Q: What does PBEsol+D3 give for NaInO2 [No. 99] (remark: doubtful)?
A: The density of states within about 0.2 eV of the Fermi level is 0.137 states/eV per atom.

Q: What does DFT (LDA) give for InNbCSn [No. 156] (under 0.5 GPa pressure)?
A: The density of states within about 0.2 eV of the Fermi level is 0.480 states/eV per atom and the mean Fermi velocity is 3.543 10⁵ m/s.

Task: estimate the rev-vdW-DF2 result for PbGe2SnTe5 [No. 156] (under biaxial strain of +2% in the (0001) plane, other dimensions fixed) (remark: doubtful).
Answer: density of states within about 0.2 eV of the Fermi level 0.499 states/eV per atom

Task: estimate the rSCAN result for Au4GaPb [No. 146].
Answer: density of states within about 0.2 eV of the Fermi level 0.344 states/eV per atom

Task: estimate the GFN1-xTB (tight binding) result for GeSi3C4 [Pmm2] (-2% biaxial strain in the (001) plane) (remark: doubtful: it relaxed to a cell whose proportions differ from the given one's by over 8%).
Answer: density of states within about 0.2 eV of the Fermi level 0.307 states/eV per atom, energy relative to the unstrained cell 9.241 meV/atom and mean in-plane stress, positive in tension -5.299 GPa

Task: estimate the DFT-r2SCAN result for a 2D slab of V2MoReS8 (uniaxial ΔL/L_0 = +1.5% along the in-plane direction orthogonal to a shortest lattice vector).
Answer: density of states within about 0.2 eV of the Fermi level 0.343 states/eV per atom

Q: What does DFT-PBEsol give for Ti3TaSi4 [Pmmm]?
A: The density of states within about 0.2 eV of the Fermi level is 0.572 states/eV per atom.

Task: estimate the DFT-PBEsol result for FeF2 [P42/mnm] (+1% uniaxial strain along [110]) (remark: not the ground state).
Answer: density of states within about 0.2 eV of the Fermi level 0.503 states/eV per atom, spin polarisation near the Fermi level -100 %, largest spin moment on one atom 3.668 μB, energy relative to the unstrained cell 0.466 meV/atom and uniaxial stress, positive in tension 1.823 GPa
In the lab, unstrained FeF2 (rutile, P42/mnm) shows an ordered moment of 3.93 μB (single crystal, for Fe, high-energy nonresonant magnetic x-ray diffraction).